tetragonal cesium lithium tin nitride (CsLiSnN2) (space group #115), +1% biaxial strain in the (001) plane by PBEsol -> calculated energy band gap 0.4 eV
hexagonal ordered W0.5Mo0.5S2 (space group #187), -1.5% biaxial strain in the (0001) plane by PBE0 -> calculated energy band gap 2.1 eV [experiment: unstrained W0.5Mo0.5S2 (alloy, P63/mmc): band gap = 1.4 eV (photoluminescence at ambient conditions)]
rocksalt TiC by MS2 -> calculated energy band gap 0.0 eV
cubic Sc3BPb (space group #221), +1.5% shear strain between [110] and [001] by PW91 -> calculated energy band gap 0.0 eV
monoclinic GeSi2 (space group #12), -4.5% biaxial strain in the (001) plane by PBEsol -> calculated energy band gap 0.0 eV
cubic rubidium aluminum oxide (RbAlO2) (space group #227), +2.4% biaxial strain in the (001) plane, other dimensions held by PBEsol -> calculated energy band gap 3.1 eV
monoclinic cadmium manganese telluride (Cd2MnTe3) (space group #8) by PBEsol+U -> calculated energy band gap 1.2 eV
orthorhombic ordered In0.625Ga0.375N (space group #35) by PBEsol (remark: doubtful: the gap is so narrow that the bands may be crossed or inverted) -> calculated energy band gap 0.1 eV
orthorhombic barium scandium indium silicide (BaScInSi2) (space group #65), -2.4% biaxial strain in the (001) plane by LDA -> calculated energy band gap 0.0 eV
tetragonal copper aluminum gallium sulfide (Cu2AlGaS4) (space group #82), -1% biaxial strain in the (001) plane by PBE0 -> calculated energy band gap 3.1 eV
orthorhombic Ti3GeO8 (space group #65) by LAK -> calculated energy band gap 2.1 eV
tetragonal Ir-Ag-Cu-Al compound IrAg2CuAl2 (space group #115), at 4 GPa by LAK -> calculated energy band gap 0.0 eV
orthorhombic yttrium scandium indium nitride (YScInN3) (space group #44), -2.4% biaxial strain in the (001) plane by WC -> calculated energy band gap 0.9 eV
orthorhombic lithium gold oxide (LiAuO) (space group #70), at 10 GPa by HSE06@PBE -> calculated energy band gap 0.5 eV
tetragonal ordered MgS0.25Te0.75 (space group #115), +0.75% biaxial strain in the (001) plane by HSE06@PBE -> calculated energy band gap 2.9 eV
delafossite CuInO2 (space group R-3m), -3% uniaxial strain along [0001] by HSE06 -> calculated energy band gap 1.7 eV
orthorhombic Al2B2N3As (space group #25) by PBE0 -> calculated energy band gap 2.6 eV
tetragonal Cr-Tl compound Cr2Tl (space group #139), +0.5% uniaxial strain along [001] by PBE -> calculated energy band gap 0.0 eV
GeBi2Te4, two-dimensional crystal by HSE06 -> calculated energy band gap 1.4 eV
Sb2Te3, sheet by r2SCAN+D3(BJ) -> calculated energy band gap 0.9 eV
HfZrSnO6 (space group P3m1) by PBEsol -> calculated energy band gap 2.7 eV
GaAlAsSb (space group P3m1), -1.5% biaxial strain in the (0001) plane by PBE0 (remark: doubtful: the run may have ended in a false, metastable or unconverged electronic or spin state) -> calculated energy band gap 0.5 eV
CaCd2Sb2 (space group P-3m1) by LDA -> calculated energy band gap 0.0 eV
trigonal yttrium scandium aluminum nitride (YScAlN3) (space group #156) by PBEsol -> calculated energy band gap 0.3 eV
hexagonal WC (space group #187), -3% biaxial strain in the (0001) plane by PBE -> calculated energy band gap 0.0 eV [experiment: unstrained WC (P-6m2): band gap = 0 eV (a metal, no gap)]
cubic aluminum nitride (AlN) (space group #225) by HSE06+D3(BJ) -> calculated energy band gap 6.0 eV [experiment: AlN (P63mc): band gap = 6.23 eV (300 K)]
2H-AuAlO2, +1% biaxial strain in the (0001) plane, other dimensions held by HSE06@PBE -> calculated energy band gap 1.6 eV
monoclinic In5P2AsBi2 (space group #8) by HSEsol -> calculated energy band gap 0.0 eV
monoclinic ordered Cd0.25Zn0.75F2 (space group #12) by GW (G0W0 from PBEsol) -> calculated energy band gap 6.5 eV
α-Ge3N4, -2% biaxial strain in the (0001) plane by PBEsol -> calculated energy band gap 2.6 eV
trigonal W2Mo2Se7Te (space group #156) by r2SCAN+rVV10 -> calculated energy band gap 0.7 eV
monoclinic aluminum tantalum niobium sulfide (Al2TaNbS8) (space group #5), -1.5% biaxial strain in the (001) plane by HSE06@PBE -> calculated energy band gap 2.6 eV